crystal & space group & method & r2SCAN band gap with spin-orbit coupling [eV] & lab value \\
\hline
Ba₃BiAs & P2₁/c & r²SCAN+SOC & 0.76 & - \\
CdS & P6₃mc & r²SCAN+SOC & 1.61 & CdS (phase not stated): band gap = 2.43 eV (298 K, direct, bulk value) \\
Cs₂TeS₂ & Cmc2₁ & r²SCAN+SOC & 1.50 & - \\
Tl₂Cd(CO₃)₂ & R3̄m & r²SCAN+SOC & 3.54 & - \\
Cs6PbF8 & R-3 & r²SCAN+SOC & 4.83 & - \\
C13H13NO5 & Pc & r²SCAN+SOC & 2.98 & - \\
Ga5As2PS3 & Pmm2 & r²SCAN+SOC & 1.62 & - \\
Sn₂TeS & Pmc2₁ & r²SCAN+SOC & 0.32 & - \\
BaBiBS₄ & C2/m & r²SCAN+SOC & 2.02 & band gap = 2.34 eV (experimental value quoted from Geng et al.) \\
Ag₃InTiS₄ & P4̄3m & r²SCAN+SOC & 1.63 & - \\
gamma-SeO₂ & Pmc2₁ & r²SCAN+SOC & 4.07 & - \\
Ca5Sb2As2 & Cmce & r²SCAN+SOC & 0.46 & - \\
K₃RhCl₆ & P2₁/c & r²SCAN+SOC & 1.99 & - \\
LiBaLaTeO₆ & F4̄3m & r²SCAN+SOC & 3.92 & - \\
CeP₂O₆F₂ & P3̄m1 & r²SCAN+SOC & 1.50 & - \\
TlCd₂PaO₆ & R3 & r²SCAN+SOC & 1.90 & - \\
Pb2BrCl3 & P3m1 & r²SCAN+SOC & 2.53 & - \\
Na2Pb3ThS6 & C2/m & r²SCAN+SOC & 2.00 & - \\
Tl₂BiP₂S₇ & C2/c & r²SCAN+SOC & 1.78 & - \\
CsCdPdF₅ & Imma & r²SCAN+SOC & 1.24 & - \\
AgCu(BF₄)₂ & P3̄m1 & r²SCAN+SOC & 1.13 & - \\
KAgHfF₆ & P312 & r²SCAN+SOC & 3.71 & - \\
InS & P6₃/mmc & r²SCAN+SOC & 1.21 & InS (orthorhombic, Pnnm): band gap = 1.9 eV \\
CsLiCdF₄ & P2₁/m & r²SCAN+SOC & 5.22 & - \\